Computed values

| Compound | Space group | Case | Method | Remark | Result | measured |
|---|---|---|---|---|---|---|
| Cu3RhPt2 | P4/mmm, tetragonal | - | vdW-DF2 | - | density of states within about 0.2 eV of the Fermi energy 1.081 states/eV per atom; degree of spin polarisation around EF -24.31 %; largest on-site spin moment 0.581 Bohr magnetons | - |
| AlSe (aluminum monoselenide) | Fm-3m, cubic | - | GGA-PBEsol | - | density of states within about 0.2 eV of the Fermi energy 0.445 states/eV per atom; Fermi velocity averaged over the Fermi surface 8.796 10⁵ m/s | - |
| Pd2Ta | Cmcm, orthorhombic | -0.8% biaxial strain in the (001) plane | DFT-LDA | - | mean atomic volume 15.1 Å³/atom | unstrained Pd2Ta (Immm): volume = 15.36 Å³/atom (diffraction) |
| Au2CrO2 | P-3m1 | on the lattice of Ag2CrO2 | r2SCAN+rVV10 | - | net magnetization 0.54 μB/atom | - |
| HfGe2Si3N8 | R-3m | - | GGA-PBEsol | - | mean atomic volume 9.7 Å³/atom | - |
| ScNb2B6 | P6/mmm | - | r²SCAN | - | mean atomic volume 9.4 Å³/atom | - |
| vacancy-ordered double perovskite cesium hexabromostannate | - | - | GW (G₀W₀@r2SCAN) | - | calculated minimum direct band gap 3.741 eV | - |
| CaPbF6 (calcium hexafluoroplumbate) | Fm-3m, cubic | at 4 GPa | GGA-PBEsol | - | mean atomic volume 18.7 Å³/atom | - |
| Ga2SeTe2 | Imm2, orthorhombic | at 2 GPa | r²SCAN | - | a-axis lattice constant 4.085 Å; unit-cell parameter b 12.05 Å; cell parameter along the c axis 5.760 Å; density 5.545 g cm⁻³; average nearest-neighbor distance ⟨dNN⟩ 2.456 Å; shortest Te–X distance (X in the first shell) 2.623 Å | - |
| PtCu3Ag2 | P-3m1 | - | HSE | - | lowest q = 0 optical phonon frequency ν_opt (minus sign if imaginary) 39.29 cm^-1 | - |
| La6LuScO2 | Fm-3m | +1% biaxial strain in the (001) plane, other dimensions held | HSE | - | density of states within about 0.2 eV of the Fermi energy 0.688 states/eV per atom; total energy per atom referenced to zero strain 2.197 meV atom⁻¹; direction-averaged in-plane stress σip (positive for tension) 1.220 GPa | - |
| RuTiAl | I4mm | - | HSE | - | density of states within about 0.2 eV of the Fermi energy 0.174 states/eV per atom; degree of spin polarisation around EF 94.73 %; largest on-site spin moment 0.699 Bohr magnetons | - |
| ordered Mg0.5Cd0.5Se0.5Te0.5 | R3m, rhombohedral | - | PET-OMat-S (machine-learned potential) | without LO-TO splitting | highest Γ-point phonon frequency 231 cm^-1 | - |
| ordered Cd0.25Zn0.25Hg0.5S0.25Te0.75 | Amm2, orthorhombic | -2.4% biaxial strain in the (001) plane | GGA-PBEsol | - | lowest q = 0 optical phonon frequency ν_opt (minus sign if imaginary) 18.31 cm^-1 | - |
| MgSrNF | R3m | - | r²SCAN | - | effective mass of electrons 0.38 m₀ | - |
| VPbO2 | R-3m | -2% uniaxial strain along [11-20] | SevenNet-l3i5 (machine-learned potential) | without LO-TO splitting | highest Γ-point phonon frequency 480 cm^-1 | - |
| Co2PtTi3 | P4/mmm, tetragonal | - | GGA-PBEsol | - | bulk elastic modulus 196 GPa | - |
| Ga2Mg3Ca3 | P-62m, hexagonal | - | PET-OMAD-S (machine-learned potential) | - | formation energy from the elements -0.24 eV/atom | - |
| CoPtSr2Si2 | P-4m2, tetragonal | - | HSE | - | density of states within about 0.2 eV of the Fermi energy 0.267 states/eV per atom | - |
| PtSnTiSe6 | P312, trigonal | at 1.5 GPa | optB88-vdW | without LO-TO splitting | highest Γ-point phonon frequency 224 cm^-1 | - |
| palmierite-type Nb2Ba3O8 | - | -1% biaxial strain in the (10-10) plane | r²SCAN | - | lowest q = 0 optical phonon frequency ν_opt (minus sign if imaginary) -48.36 cm^-1; one-third of the trace of the high-frequency dielectric tensor 3.577; mean long-wavelength refractive index 1.891 | - |
| CdZn3S3Te | P3m1 | -0.75% uniaxial strain along [1-100] | HSE | - | a-axis lattice constant 4.025 Å; cell parameter along the c axis 13.30 Å; density 4.713 g cm⁻³; average nearest-neighbor distance ⟨dNN⟩ 2.412 Å; shortest S–X distance (X in the first shell) 2.330 Å; longest S bond length in the first coordination shell 2.546 Å | - |
| InAu3Sc4 | R-3m, rhombohedral | at 1.5 GPa | HSE | - | density of states within about 0.2 eV of the Fermi energy 0.491 states/eV per atom | - |
| ZnCdMgS3 | Imm2, orthorhombic | - | GGA-PBEsol | without LO-TO splitting | highest Γ-point phonon frequency 367 cm^-1 | - |